First-principles data

According to HSE06, ZnAl2GeSb4 (Pmn21) has a calculated lowest direct bandgap of 1.00 eV.

According to r2SCAN, Ta3W2B12 (Immm) has an average volume per atom of 9.2 Å3/atom.

At the r2SCAN level, NaTlGa2Te4 (P4/mcc) shows an enthalpy of formation of -0.59 eV/atom.

At the r2SCAN+rVV10 level, the (11-1) face of Cs2CdSnTe4 (C2/c) (remark: perhaps lowered by a distortion) shows a γ_surf of 0.24 J m⁻².

At the Boltzmann equation in r2SCAN level, Pb4Sn2SbAsO13 (C2) (temperature: 300) shows a BTE-calculated mean phonon thermal conductivity κph at 300 K using the r²SCAN functional of 1.33 W/(m·K), a r2SCAN BTE phonon thermal conductivity κph in the direction of poorest heat conduction at 300 K of 1.23 W/(m·K), a lattice thermal conductivity anisotropy ratio κ_max/κ_min at 300 K (BTE, r2SCAN) of 1.20, a mean phonon Γ/ω (r2SCAN, 300 K) of 3.9 % and a relative coherence contribution to the lattice thermal conductivity at 300 K (r2SCAN) of 48 %.

At the HSE06 level, ordered Sn0.5Ge0.5S (P21/m) shows a calculated lowest direct bandgap of 1.79 eV.

At the r2SCAN level, the (10-14) face of La2CuFeO6 (R-3) shows a γ_surf of 1.07 J m⁻².

At the r2SCAN level, TaTe (Pnma) shows an average volume per atom of 22.1 Å3/atom.

At the r2SCAN level, Ca2Th4P5 (I4/mmm) shows an enthalpy of formation of -1.51 eV/atom.

At the PBEsol level, the (0001) face of BaAg4Cd (P6/mmm) shows a γ_surf of 0.73 J m⁻².

According to r2SCAN, LiAlSi (Cmmm) has an average volume per atom of 22.1 Å3/atom. Experiment gives LiAlSi (F-43m) a volume of 17.38 Å³/atom (diffraction).

At the r2SCAN+rVV10 level, Be2PH (P21/c) shows a shear modulus of 66 GPa and a tensile modulus of 156 GPa.